r²SCAN predicts that Cu3InO6 in Cmmm has a total magnetic moment per atom of 0.00 μB/atom.

r²SCAN gives a (210)-oriented surface of cubic cobalt gallium germanide (Co2GaGe) in Fm-3m an E_surf of 1.54 J m⁻².

r²SCAN predicts that tetragonal copper zinc gallium selenide (CuZnGaSe3) in I-42d has a total magnetic moment per atom of 0.00 μB/atom.

r2SCAN+rVV10 predicts that a (10-2)-oriented surface of monoclinic indium thorium selenide (In2ThSe3) in P21/m has an E_surf of 0.15 J m⁻².

r²SCAN predicts that trigonal GaLa7Rb24Sb16O48 in P-3m1 has a formation energy per atom of -2.07 eV atom⁻¹.

r²SCAN gives F_i in monoclinic Ti3Ni7 intermetallic in C2/m a binding energy (BE) of one additional F atom of 0.95 eV, a change in cell volume induced by one extra fluorine atom of 11.3 Å³ and a change in total magnetic moment of the cell on adding one F atom of 0.00 μB.

r²SCAN predicts that a (011)-oriented surface of orthorhombic Eu2SiO4 in Pnma has an E_surf of 0.87 J m⁻².

r²SCAN predicts that CoCN2 in P63/mmc has a bulk modulus of 124 GPa.

r2SCAN+rVV10 predicts that Zr3PtC in Cmcm has an atomic volume of 17.6 A^3/atom.

r²SCAN predicts that orthorhombic samarium rhodium oxide (SmRhO3) in Pnma has a formation energy per atom of -2.40 eV atom⁻¹.

r²SCAN predicts that the (02-21) surface of Zr3Co8Al in R3m has an E_surf of 2.38 J m⁻².

PBE0 gives monoclinic In2Ge2O7 an atomic volume of 12.9 A^3/atom. Measurements on it find a volume of 12.73 Å³/atom (300 K, diffraction).

r²SCAN gives the (010) surface of BaIrAs2 in Cmcm a r2SCAN-calculated energy of nondissociative adsorption of H2O of -0.75 eV.

r2SCAN+rVV10, against HSE06's band edges predicts that Ge on As's site in MgBeSn2As4 in I-4 has an acceptor ionization energy of 0.54 eV and a trap depth of the deepest defect level, relative to the nearest band edge of 0.54 eV.

GW (G₀W₀@r2SCAN) predicts that Zn3SeS2 in P3m1 (start: r²SCAN) has a theoretical band gap E_g of 3.10 eV.

r²SCAN predicts that orthorhombic La3Pd2Cu3 intermetallic in Cmcm has a formation energy per atom of -0.48 eV atom⁻¹.

r²SCAN predicts that kappa-Ga2O3 in Pna21 has a formation energy per atom of -2.07 eV atom⁻¹. Measurements on Ga2O3 (C2/m) find a formation enthalpy of -1091 kJ/mol.

r²SCAN gives rhombohedral Fe8Ir intermetallic in R-3 a G-modulus of 64 GPa and a modulus of elasticity of 172 GPa.

r2SCAN+U gives triclinic silver vanadium oxide (AgV2O6) in P-1 a G-modulus of 46 GPa and a modulus of elasticity of 120 GPa.

a hydrogen-like model (on r2SCAN's band mass) predicts that Pt on Fe's site in marcasite FeTe2 in Pnnm (remark: a hydrogen-like estimate) has a donor ionization energy of 0.01 eV and a trap depth of the deepest defect level, relative to the nearest band edge of 0.06 eV.

r2SCAN+rVV10 gives neutral V_Cu in monoclinic CuLaTeS in P21/c a total magnetic moment difference (cell with one vacancy minus perfect cell) of 0.00 μB.

the study of doping limits (r2SCAN, against HSE06's band edges) gives Li2ZnSnS4 in Pc an n-type doping limit (E_CBM − E_F) of 0.97 eV, a p-type doping limit above the VBM of 0.89 eV and a max(n-type doping limit below CBM, p-type doping limit above VBM) of 0.97 eV.

RPBE gives orthorhombic tungsten germanide (WGe2) in Pnma (remark: on (102)) an areal double-layer capacitance C_dl from DFT-RPBE of 15.1 μF/cm² and a PZC (RPBE) of -0.37 V.

r²SCAN gives a (111)-oriented surface of antiperovskite RhMn3N in Pm-3m a WF of 4.83 eV.

r²SCAN predicts that the (111) surface of GdNiC2 in Amm2 (remark: on the GdNi side of (111), with the saddle 0.10 eV below the gas) has a r²SCAN barrier height E_b for dissociative chemisorption of gaseous H2 of 0 eV.

r²SCAN predicts that SnHf2C MAX phase in P63/mmc has a γ (most stable face and termination, C-rich limit) of 0.98 J m⁻² and a work function of the most stable termination of the lowest-energy surface in the C-rich limit of 5.15 eV.

r²SCAN gives triclinic yttrium aluminum vanadium oxide (Y7Al24VO48) in P1 a formation energy per atom of -3.39 eV atom⁻¹.

r2SCAN+rVV10 predicts that a (10-11)-oriented surface of rhombohedral Bi2SbSe in R-3m (remark: perhaps lowered by a distortion) has an E_surf of 0.39 J m⁻².

r²SCAN gives tetragonal Cu4In intermetallic in I4/m a bulk modulus of 132 GPa.

r²SCAN predicts that trigonal Mn2Ru7 intermetallic in P-3m1 has a formation energy per atom of 0.17 eV atom⁻¹.

RPBE gives a (20-1)-oriented surface of monoclinic gallium titanium oxide (Ga2Ti7O6) in C2/m a RPBE ΔE_ads(*C) of 2.18 eV.

r2SCAN+rVV10 predicts that a neutral Te vacancy in Ag3BiTe3 in R-3 (Te-rich) has an E_form of 1.76 eV.